DFT results

According to r²SCAN, SrRaB2O5 (P4/nbm) has a formation enthalpy of -2.90 eV/atom. At the r²SCAN level, ordered MnAs0.5P0.5 (P-6m2) shows a volume per atom of 15.6 Å3/atom. At the HSE level, AlBO3 (P213) shows a calculated band gap of 7.44 eV. According to GGA-PBEsol, B2 RuSc has an incompressibility of 157 GPa. According to GGA-PBE, Ni5MnSb2 (P4/nmm) has a maximum on-site magnetic moment of 3.12 Bohr magnetons, a J_s of 0.00 T, a magnitude of the spin polarization at the Fermi level of 0.0 % and a lowest energy among non-FM spin configurations, referenced to FM of -257 meV per magnetic atom. According to r2SCAN+U, AgFeO2 (I-42d) has a calculated E_g (direct) of 1.17 eV. When AgFeO2 (3-layer polytype, R-3m) is measured, the optical gap is 1.82 eV (powder, diffuse reflectance). According to r2SCAN+U fit to orders, Fe2RbF6 (P4_2/mmc) (transition: Néel) has a θ_CW (fit to energies of magnetic configurations) of -327 K, a width of the magnon spectrum from mapping the energies of magnetic orders onto a spin model of 38 meV and a magnon velocity from energy mapping of 13.1 km s⁻¹. As measured, Fe2RbF6 (Pnma) has a Curie-Weiss temperature of -272 K (from the magnetic susceptibility, on a powder). According to r²SCAN, tetragonal SrHfO3 (I4/mcm) has a formation enthalpy of -3.65 eV/atom. When SrHfO3 (Pnma) is measured, the formation enthalpy is -426.26 kcal/mol (298 K). At the r²SCAN level, BeRh3CoMn (P4/nmm) shows a total magnetic moment per atom of 0.09 μ_B/atom. At the r²SCAN level, zincblende MnAs shows a volume per atom of 23.4 Å3/atom. Experiment gives MnAs (Pnma) a volume of 16.73 Å³/atom (diffraction). According to r²SCAN, FeBaO2F (P4/mmm) has a formation enthalpy of -2.64 eV/atom. According to r²SCAN, Mn2YLiSi2 (P4mm) has a formation enthalpy of -0.45 eV/atom. At the r²SCAN level, BaSr2AlO4F (I4/mcm) shows a lattice mismatch strain on Si(001) (best symmetry-preserving match) of 11.6 %, a minimum matching area on Si(001) within 2% lattice mismatch of 163 Å², a misfit strain ε on Si(001) (optimal simple match with symmetry preserved) of 11.6 % and an ε_misfit on Si(001) (best simple lattice match) of 11.6 %. At the r²SCAN level, MoCs3O3F3 (R3) shows a lattice mismatch strain on Si(111) (best symmetry-preserving match) of 1.1 %, a minimum matching area on Si(111) within 2% lattice mismatch of 39 Å², a misfit strain ε on Si(111) (optimal simple match with symmetry preserved) of 1.1 % and an ε_misfit on Si(111) (best simple lattice match) of 1.1 %. At the r²SCAN level, Mn3Co2Si3 (P63/mcm) shows a lattice mismatch strain on Si(111) (best symmetry-preserving match) of 1.8 %, a minimum matching area on Si(111) within 2% lattice mismatch of 39 Å², a misfit strain ε on Si(111) (optimal simple match with symmetry preserved) of 1.8 % and an ε_misfit on Si(111) (best simple lattice match) of 1.8 %. According to r²SCAN, MnNiSn (Cmcm) has a total magnetic moment per atom of 0.00 μ_B/atom. At the r²SCAN level, SrZn(CO3)2 (I-42d) shows a total magnetic moment per atom of 0.00 μ_B/atom. According to r²SCAN, B2 OsZr has a modulus of elasticity in shear of 110 GPa and an elastic modulus (E) of 283 GPa. According to r²SCAN, CoKO2 (P4/nmm) has a volumetric mass density of 3.81 g cm⁻³, a formation energy ΔE_cp relative to the most competing phases of 17 meV per atom and a cohesion energy of 4.28 eV/atom. Experimentally, it has a density of 3.65 g/cm³ (tetragonal, powder, directly measured, not X-ray density). According to HSE, AlSr3O4F (I4/mcm) has a calculated E_g (direct) of 6.30 eV. According to r²SCAN, CoMn (Pm-3m) has a maximum on-site magnetic moment of 3.02 Bohr magnetons, a J_s of 2.05 T, a magnitude of the spin polarization at the Fermi level of 85 % and a lowest energy among non-FM spin configurations, referenced to FM of 78 meV per magnetic atom. According to r²SCAN, CoBe2S3 (I-4m2) has a lattice mismatch strain on Ni(001) (best symmetry-preserving match) of 0.7 %, a minimum matching area on Ni(001) within 2% lattice mismatch of 12 Å², a misfit strain ε on Ni(001) (optimal simple match with symmetry preserved) of 0.7 % and an ε_misfit on Ni(001) (best simple lattice match) of 0.7 %. According to r²SCAN, Co9Fe9Mn2 (P4/mmm) has a volumetric mass density of 8.28 g cm⁻³, a formation energy ΔE_cp relative to the most competing phases of 5 meV per atom, a cohesion energy of 4.76 eV/atom and a N(E_F) of 0.20 per eV per atom. According to r²SCAN, CrLaTeO6 (P312) has a maximum on-site magnetic moment of 2.40 Bohr magnetons, a J_s of 0.00 T and a lowest energy among non-FM spin configurations, referenced to FM of -7 meV per magnetic atom.